DFT results

crystal  space group  system  method  remark  result  observed
Co5Ni  Cmmm  +1.6% uniaxial strain along [100], other dimensions held  LDA  -  average DOS within approximately ±0.2 eV of the Fermi level 1.198 states/eV per atom; spin polarization near the Fermi level -72.81 %; highest spin magnetic moment among all atomic sites 1.624 Bohr magnetons  -
MoW2Se3Te3  #156  pressurized to 3 GPa  optB88-vdW  -  calculated energy band gap 0.0 eV  -
C7H8Se  #4  -  optB86b-vdW  -  calculated energy band gap 3.0 eV  -
SrNiCuSi  #186  -  r2SCAN  -  cell parameter a 4.060 Å; cell parameter along the c axis 10.60 Å; mass per unit volume 5.221 g/cc; average nearest-neighbour interatomic distance 2.526 Å; shortest center-to-vertex distance in the Cu coordination polyhedron 2.398 Å; longest Cu bond length in the first coordination shell 2.450 Å  -
alpha-NbO2  I41/a  -  PET-OMat-S (machine-learned potential)  -  volume 12 Å³ per atom  volume 11.59 Å³/atom (diffraction)
Cu3InO6  #65  -  LDA  -  magnetic moment per atom 0.0 μB per atom  -
BaSrHfS4  Cmmm  -  AK13  doubtful  directionally averaged hole effective mass (harmonic mean) 1.241 m_e  -
Sr5N2Se2  #12  pressurized to 4 GPa  r2SCAN  -  directionally averaged hole effective mass (harmonic mean) 1.183 m_e  -